CuPt7 [No. 225], +1% uniaxial strain along [110] by EAM (force field) → volume 14.5 Å³ per atom; vs observed: unstrained CuPt7 (Fm-3m): volume 14.77 Å³/atom (diffraction)
Mg2Zn3S4Se [R3m] by mBJ → electron effective mass 0.28 electron masses
PbBe4SSe4 [Imm2] by DFT (PBEsol) (remark: without LO-TO splitting) → highest zone-center phonon 583 cm⁻¹
InGa3AlSbAs4 [No. 8] by MACE-MPA-0 (machine-learned potential) → formation energy -0.29 eV per atom